| Formula | Symmetry | System | Method | Remark | Result | measured |
|---|---|---|---|---|---|---|
| V11Ge8 | Pnma | - | r2SCAN | the magnetic order is undecided | maximum atomic magnetic moment μ_max 1.39 μ_B; magnetisation μ0M 0.00 T; magnitude of the spin polarization at the Fermi level 0.00 % | - |
| cubic barium titanium oxide | Pm3̄m | - | r2SCAN | - | net spin moment 0.00 μB per atom | - |
| tantalum nickel boride TaNiB | Cmcm | (131) surface plane, without spin polarization | r2SCAN | - | specific surface energy 3.05 J/m² | - |
| K3In2Te4 | Pnnm | (121) surface | r2SCAN | - | WF 4.42 eV | - |
| strontium gallium telluride SrGa₂Te₄ | Cccm | - | HSE06 | - | computed band gap Eg 1.18 eV | SrGa2Te4 (I4/mcm): band gap = 0.93 eV (powder, 295 K, diffuse reflectance) |
| YSc2Mg2 | Cmcm | (021) surface | PBEsol | - | WF 3.29 eV | - |
| zirconium nitride Zr₁₅N₁₆ | P1̄ | (131̄) surface plane, slab: large | learned potential, on a structure that it relaxed and DFT didn't | - | MLIP adsorption energy of H (MLIP-relaxed structure, no DFT relaxation) -0.17 eV | - |
| Ga₄GeSb₂Te | I4̄2m | - | r2SCAN+rVV10 | - | net spin moment 0.00 μB per atom | - |
| Mn4FeGe3 | P-31m | - | r2SCAN | - | mean energy for a set of vacant lattice sites 1.10 eV | - |
| cesium gold tin sulfide CsAuSnS₃ | C2/m | - | r2SCAN | - | electronic contribution to the dielectric constant from r2SCAN 4.72 | - |
| K₁₆Na₁₆HfO₃(TeO₃)₁₅ | P3 | - | HSE06 | - | computed band gap including spin-orbit coupling 4.06 eV | - |
| hafnium tantalum germanide Hf₅TaGe₄ | P4/m | (310) surface plane | r2SCAN | - | WF 4.00 eV | - |
| MoCr47C48 | P-62m | - | r2SCAN | - | D_calc 6.55 g/cc; ΔE vs. competing phases 93 meV/atom; cohesive energy (E_coh) 5.49 eV/atom; electronic DOS g(EF) 0.29 per eV per atom | - |
| A15 Nb₃Sb | - | - | r2SCAN, quasi-harmonic to first order | - | mean linear thermal expansion coefficient at room temperature from r2SCAN 7.0 10⁻⁶/K; mean linear CTE (300–1000 K, r2SCAN) 7.4 10⁻⁶/K; r2SCAN Grüneisen parameter γ at room temperature 1.75; constant-volume thermal pressure coefficient at room temperature from the r2SCAN functional 3.76 MPa/K | - |
| thallium vanadium oxide Tl₃V₅O₁₄ | P31m | - | r2SCAN | - | incompressibility 44 GPa | - |
| ZrTi₆Sn₄ intermetallic | R3̄m | - | r2SCAN | - | shear modulus G 48 GPa; Young modulus 127 GPa | - |